Task: estimate the DFT-r2SCAN result for Au6Cu (space group P4/mmm).
Answer: E_f 0.0 eV per atom

Q: What does PET-MAD-S 1.6 (machine-learned potential) give for Zn₅Mg₃S₇Se (space group P3m1)?
A: The frequency of the lowest Γ-point optical mode (negative values denote imaginary frequencies) is 26.98 cm^-1, the directionally averaged lattice thermal conductivity κ_L at 300 K is 12.53 W m-1 K-1, the phonon thermal conductivity κ_ph in the plane normal to c at 300 K is 14.88 W m-1 K-1, the κ_ph ∥ c at 300 K is 7.845 W m-1 K-1 and the average lattice thermal conductivity of the isotopically pure crystal at 300 K is 13.06 W m-1 K-1.

Q: What does HSE06+BSE give for Ge2N2O (space group Cmc21) (+1.6% biaxial strain in the (001) plane, other dimensions held)?
A: The refractive index n at 589 nm with electron-hole interaction is 2.029.
Measurements on Ge2N2O (phase not stated) find a refractive index of 1.8 (film, GeO2 layer nitrided by long ammonia anneal).

Q: What does DFT (LDA) give for AlVNb (space group Imma)?
A: The density of electronic states g(E) within roughly 0.4 eV on either side of the Fermi level is 0.914 states/eV per atom.

Q: What does DFT-HSE06 give for Sn₃Si₅ (space group P4̄3m)?
A: The C44 is 58.13 GPa, the Poisson's ratio ν_H in the Hill approximation is 0.228, the Vickers hardness (empirical model) is 7.199 GPa, the isotropic aggregate V_P is 5.749 km s⁻¹, the shear sound speed (polycrystalline) is 3.411 km s⁻¹ and the elastic Debye temperature θ_D is 383.9 K.

Q: What does rVV10 give for SiSbTe₃ (space group R3̄)?
A: The volume per atom is 33 A^3/atom.

Task: estimate the DFT-r2SCAN result for trigonal BaSi₂ (-0.75% biaxial strain in the (10-10) plane).
Answer: density of electronic states g(E) within roughly 0.2 eV on either side of the Fermi level 0.297 states/eV per atom, average Fermi velocity 5.700 10⁵ m/s, ΔE vs. the undeformed cell 1.017 meV per atom and mean in-plane normal stress in the tension-positive convention -0.742 GPa

Q: What does DFT-r2SCAN give for In₄ZnMgO₈ (space group F4̄3m)?
A: The frequency of the lowest Γ-point optical mode (negative values denote imaginary frequencies) is 83.14 cm^-1, the directionally averaged lattice thermal conductivity κ_L at 300 K is 18.40 W m-1 K-1 and the average lattice thermal conductivity of the isotopically pure crystal at 300 K is 18.51 W m-1 K-1.

Q: What does DFT-PBEsol give for La5YAu4In2 (space group I4mm)?
A: The frequency of the lowest Γ-point optical mode (negative values denote imaginary frequencies) is 25.17 cm^-1.

Q: What does SCAN give for Al₄Co₃Pt (space group P4/mmm)?
A: The density of electronic states g(E) within roughly 0.2 eV on either side of the Fermi level is 0.279 states/eV per atom.

Task: estimate the HSEsol result for AgPtW (space group P4/nmm) (-2.4% biaxial strain in the (001) plane).
Answer: theoretical band gap 0.0 eV

Task: estimate the vdW-DF-cx result for hexagonal Sb₂Te (+0.75% biaxial strain in the (10-10) plane).
Answer: volume per atom 32 A^3/atom

Task: estimate the DFT-HSE06 result for Cd₂MgS₂Te (space group P3m1) (+4.5% biaxial strain in the (0001) plane).
Answer: volume per atom 29 A^3/atom

Task: estimate the DFT-r2SCAN result for Tl₂PdF₆ (space group Fm3̄m) (-2.25% uniaxial strain along [110]) (remark: without LO-TO splitting).
Answer: highest Γ-point phonon frequency 592 cm^-1

Task: estimate the DFT-r2SCAN result for Al₂Be₂Si₂P₅N (space group P1) (-3.6% uniaxial strain along [100], other dimensions held) (remark: doubtful).
Answer: direction-averaged optical dielectric constant 8.685 and n_avg (long-wavelength limit, mean over directions) 2.947

Task: estimate the DFT (LDA) result for Ga₂Ge₂O₇ (space group C2/m).
Answer: orientationally averaged effective hole mass (harmonic average) 1.924 m0

Q: What does PET-OMat-S (machine-learned potential) give for Nb₃ZrC₂N₂ (space group P4/mmm)?
A: The frequency of the lowest Γ-point optical mode (negative values denote imaginary frequencies) is -115.9 cm^-1.

Task: estimate the DFT-PBEsol result for chalcopyrite SnZnAs₂ (space group I4̄2d) (-1% biaxial strain in the (001) plane).
Answer: volume per atom 25 A^3/atom
As measured, unstrained SnZnAs2 (I-42d) has a volume of 25.04 Å³/atom (diffraction).

Q: What does HISS give for NiB (space group Pnma) (remark: doubtful: it includes the strain energy of another functional's geometry)?
A: The total energy with respect to the Cmcm structure is 18.65 meV per atom.

Q: What does mBEEF give for AlLiIrZr (space group F4̄3m)?
A: The density of electronic states g(E) within roughly 0.2 eV on either side of the Fermi level is 0.925 states/eV per atom and the average Fermi velocity is 2.519 10⁵ m/s.

Q: What does optPBE-vdW give for ZnCd₃Se₃Te (space group Pm)?
A: The theoretical smallest valence-to-conduction band gap at the same k-point is 0.477 eV.

Task: estimate the DFT-HSE06 result for WMoN (space group Pmmn).
Answer: volume per atom 12 A^3/atom

Q: What does r2SCAN-L give for TiSc₄O₈ (space group C2/m) (+1.5% biaxial strain in the (010) plane)?
A: The volume per atom is 12 A^3/atom.

Task: estimate the r2SCAN+D3(BJ) result for SrHOCl (space group P6₃mc).
Answer: theoretical band gap 5.8 eV

Task: estimate the DFT-PBEsol result for Cr₄ZrHf (space group F4̄3m).
Answer: E_f -0.1 eV per atom

Task: estimate the DFT-r2SCAN result for GaAl₃Cu₄Ge₄ (space group I4mm).
Answer: E_f 0.0 eV per atom

Task: estimate the DFT-r2SCAN result for inverse Heusler SnRuMn₂ (-0.5% biaxial strain in the (111) plane).
Answer: total magnetic moment per atom 2.0 μ_B/atom

Q: What does revPBE0 give for KAlSi (space group P63/mmc)?
A: The theoretical band gap is 1.7 eV.

Q: What does DFT-PBEsol give for Al₅Cu₄Ru (space group P4/m)?
A: The C33 is 214.1 GPa, the C44 is 108.7 GPa, the Poisson's ratio ν_H in the Hill approximation is 0.284, the isotropic aggregate V_P is 6.299 km s⁻¹, the shear sound speed (polycrystalline) is 3.459 km s⁻¹ and the elastic Debye temperature θ_D is 489.3 K.

Task: estimate the DFT-r2SCAN result for CrB3 (space group R-3m).
Answer: Voigt–Reuss–Hill shear modulus 202.2 GPa, Young's modulus E in the Hill approximation 485.1 GPa, C11 608.1 GPa, C12 159.4 GPa, C13 159.6 GPa and C33 336.7 GPa

Q: What does HISS give for Al₂BaS₄ (space group I422)?
A: The B_0 is 36 GPa.

Q: What does mBEEF give for PdScP (space group F4̄3m)?
A: The volume per atom is 18 A^3/atom.